According to PET-MAD-S 1.6 (machine-learned potential), In2SbAs in P-4m2 has a volume of 31.5 Å³ per atom. According to PET-OMat-S (machine-learned potential), Ni2PdPtFe4 in Pmm2 (-3% (100) biaxial strain) has a volume of 11.7 Å³ per atom. At the PBEsol level, Al2Ga2P3As in Pm shows a volume of 20.9 Å³ per atom. According to MACE-MPA-0 (machine-learned potential), CaF2-type cobalt disilicide (+0.8% (001) biaxial strain) has a volume of 13.0 Å³ per atom. Measurements on unstrained CoSi2 (Fm-3m) find a volume of 12.87 Å³/atom (diffraction). According to GFN1-xTB (tight binding), Ga3Al3P2As4 in P3m1 has a volume of 22.4 Å³ per atom. At the PET-OMat-S+D3(BJ) (machine-learned potential) level, BiNbLi2O6 in R-3 (+1.6% (0001) biaxial strain) shows a volume of 11.6 Å³ per atom. According to PBEsol, CsBSe3 in P21/c (-2% uniaxial strain parallel to [010]) has a volume of 28.1 Å³ per atom. In experiments on unstrained CsBSe3 (P21/c), the volume is 28.56 Å³/atom (diffraction). According to PET-OMAD-S (machine-learned potential), Ruddlesden–Popper Sr3V2O7 in I4/mmm (-1% uniaxial strain along [001]) has a volume of 12.0 Å³ per atom.